{"formula": "Na2GeP2S6", "sg": "P312", "xc": "r2SCAN+rVV10", "magnetic moment [μB/atom]": 0.00}
{"formula": "cubic double perovskite La2CoMnO6", "sg": "Fm-3m", "xc": "PBE", "magnetic moment [μB/atom]": 0.40, "experimental value": "La2CoMnO6 (P21/c): saturation moment per atom = 0.568 μB (powder, 5 K, vibrating-sample magnetometry at 5 T)"}